Computed values

Sc3MgIr8 (P3m1) / DFT (r2SCAN) / calculated bandgap: 0.00 eV
BiNiSc2O6 (R3) / hybrid DFT (HSE06) / calculated bandgap: 1.07 eV
Ac3Zn2MnO9 (P-3m1) / hybrid DFT (HSE06) / calculated bandgap: 0.00 eV
Rb2Cu2MnS4 (P42/mcm) / hybrid DFT (HSE06) / calculated bandgap: 0.00 eV
NaBi3O4Cl2 (Amm2) / hybrid DFT (HSE06) / calculated bandgap: 3.53 eV; vs experiment: NaBi3O4Cl2 (alloy, I4/mmm): band gap 3.04 eV (UV-vis diffuse reflectance)
Ra3AmTa2O9 (P-3m1) / hybrid DFT (HSE06) / calculated bandgap: 0.51 eV
KSrOsO4 (I4mm) / hybrid DFT (HSE06) / calculated bandgap: 2.11 eV
MgV4O4(PO4)4 (P-1) / hybrid DFT (HSE06) / calculated bandgap: 2.44 eV
NaAgMoCl6 (P-31c) / hybrid DFT (HSE06) / calculated bandgap: 1.29 eV
Se3S2 (Cc) / hybrid DFT (HSE06) / calculated bandgap: 2.40 eV
Ca4Se3 (R-3m) / hybrid DFT (HSE06) / calculated bandgap: 0.00 eV
AgMn2Cl8 (P-1) / r²SCAN+U+rVV10 / calculated bandgap: 0.56 eV
scheelite SrWO4 (I41/a) / GW (G0W0@r²SCAN) / calculated bandgap: 7.08 eV
RuSbAs (P21/c) / hybrid DFT (HSE06) / calculated bandgap: 0.73 eV
Ca2InS4 (P-1) / hybrid DFT (HSE06) / calculated bandgap: 2.71 eV
C26H22Ag2F14O4S2 (P-1) / hybrid DFT (HSE06) / calculated bandgap: 4.30 eV